Calculated properties

orthorhombic Pt₃PdSi₄ (Pmc2₁, No. 26) by DFT-r2SCAN → calculated band gap 0.00 eV
orthorhombic ordered GeSe₀.₅Te₀.₅ (Pmc2₁, No. 26), two-dimensional (2D) nanosheet, 3-layer by optB88-vdW (remark: doubtful: the cells may differ in a second way, such as a distortion that only some of them made, so their differences needn't come from the stated change) → electron affinity 3.76 eV
SnPbSSe, two-dimensional (2D) nanosheet by HSE06@PBE (remark: doubtful) → electron affinity 3.20 eV
Ga3AlAs4 (P3m1), neutral Al-on-Ga antisite (site 2 of 3), 32-atom cell, from the pure elements by PBE+D3 (remark: doubtful: it includes the strain energy of another functional's geometry) → formation energy -0.24 eV
cubic NiRh₂S₄ (Fd3̄m, No. 227) by PET-OMat-S (machine-learned potential) → volume 16.4 Å³/atom
Ta2Nb2C3 (R3m) by MACE-MPA-0 (machine-learned potential) → bulk modulus 296 GPa
monoclinic BiSb₃Se₂Te₄ (Cm, No. 8), neutral antimony on the tellurium site (SbTe) (site 2 of 4), vs. pure elements, 30 atoms/cell by PBE+D3(BJ) → formation energy 0.87 eV
cubic Cu₃NF₃ (Pm3̄m, No. 221), carbon on the nitrogen site (CN), 1-in-4 replacement by WC (remark: doubtful: the average over energy may be far from the value at the Fermi level itself, and can even change the other way) → density of states within about 0.4 eV of the Fermi level 0.572 states/eV per atom
Fe2As (P4/nmm), (001) surface, 5.8 Å film by DFT-PBEsol → surface energy 1.01 J/m2
InAs, neutral indium vacancy defect (VIn), 32-atom supercell by HSE06+D3(BJ) (remark: doubtful) → net spin moment of the cell 3 μB
tetragonal CuAuSn (I4/mmm, No. 139), (001) surface plane, t_film = 19.2 Å by DFT-PBEsol → work function 4.62 eV
ZnSe, (110) surface plane, t_film = 11.8 Å by DFT (LDA) → calculated smallest direct gap 1.708 eV [experimental value: bulk ZnSe (F-43m): band gap = 2.67 eV (300 K, direct)]
beta-FeB (Pnma, No. 62) by DFT-PBE → density of states within about 0.2 eV of the Fermi level 0.796 states/eV per atom, spin polarisation near the Fermi level -69.89 %, largest spin moment on one atom 1.258 μB [experimental value: ordered moment = 1.1 μB (for Fe, 4 K, magnetisation)]
rhombohedral PbSnBr₆ (R3, No. 146), two-dimensional (2D) nanosheet, 2-layer by PBE+D3(BJ) → mean distance to the nearest neighbour 2.695 Å, height between the outermost atoms 9.195 Å, mean spacing of the layers 6.049 Å
trigonal Na₃TaNb₂O₉ (P3̄m1, No. 164) by DFT-PBE (remark: doubtful) → hole mass (harmonic mean over directions) 1.638 m_e
La6In8GaGe (I4/m) by revPBE → density of states within about 0.4 eV of the Fermi level 0.632 states/eV per atom
Re2B (I4/mcm), (101) surface, 3.5 Å film by DFT (LDA) → surface energy 3.66 J/m2
orthorhombic ZrNiSi₂ (Pmn2₁, No. 31) by DFT-PBEsol → formation energy -0.73 eV/atom
cubic CoFe (Pm3̄m, No. 221), (110) surface plane, t_film = 5.9 Å by DFT-r2SCAN → density of states within about 0.2 eV of the Fermi level 0.572 states/eV per atom, spin polarisation near the Fermi level -52.07 %, largest spin moment on one atom 3.074 μB
orthorhombic ThWB₄ (Cmmm, No. 65), (010) surface plane, t_film = 9.6 Å by r2SCAN+SOC (remark: doubtful: it includes the strain energy of another functional's geometry) → surface energy 2.33 J/m2
LuAuGe (P63mc), (11-20) surface, 8.7 Å film by DFT (LDA) → mean distance to the nearest neighbour 2.639 Å, distance between the film's outermost nuclei 6.885 Å, shortest distance between two atoms 2.546 Å
Ta3NbC4 (C2/m), (010) surface, 6.3 Å film by DFT-r2SCAN → work function 4.11 eV
3R-MoS2 (R3m), sheet, 1 layer by r2SCAN+D3(BJ)-ATM → hole mass (harmonic mean over directions) 2.826 m_e
trigonal CrSeTe (P3m1, No. 156), two-dimensional (2D) nanosheet, 3-layer by DFT-r2SCAN → density of states within about 0.2 eV of the Fermi level 0.416 states/eV per atom, spin polarisation near the Fermi level 46.31 %, largest spin moment on one atom 2.738 μB
MgZnHfSnO6 (R3) by HSE03 (remark: doubtful: it includes the strain energy of another functional's geometry) → energy of mixing from Zn2HfSnO6 and Mg2HfSnO6 in the R3 structure -0.506 meV/atom
rhombohedral Sn₃S₂Se₄ (R3, No. 146), two-dimensional (2D) nanosheet, thickness 1 layer by DFT (LDA) (remark: doubtful) → electron affinity 5.79 eV
InSbTe₃, neutral tellurium vacancy defect (VTe) (next to 3 In and 3 Sb) in a sheet, 20-atom supercell by DFT-PBEsol (remark: doubtful) → work function 4.44 eV
TaOs2Al (Fm-3m) by DFT-PBEsol → volume 14.7 Å³/atom
trigonal Al₂InGa₃Sb₆ (P31m, No. 157), cadmium on the gallium site (CdGa), 1-in-9 replacement by DFT-PBEsol → calculated gap between filled and empty levels 0.000 eV
VO₂(R) by BLYP → density of states within about 0.2 eV of the Fermi level 0.526 states/eV per atom, spin polarisation near the Fermi level 95.47 %, largest spin moment on one atom 0.841 μB
monoclinic Fe₅Co₂Pt₂Ni (P2/m, No. 10) by MACE-MPA-0 (machine-learned potential) → formation energy -0.07 eV/atom
orthorhombic HfSO₅ (Pnma, No. 62) by DFT-PBE → lattice constant a 11.64 Å, lattice constant b 5.555 Å, lattice constant c 6.952 Å, density 4.294 g/cm³, mean distance to the nearest neighbour 1.603 Å, mean distance from S to its 4 nearest neighbours 1.478 Å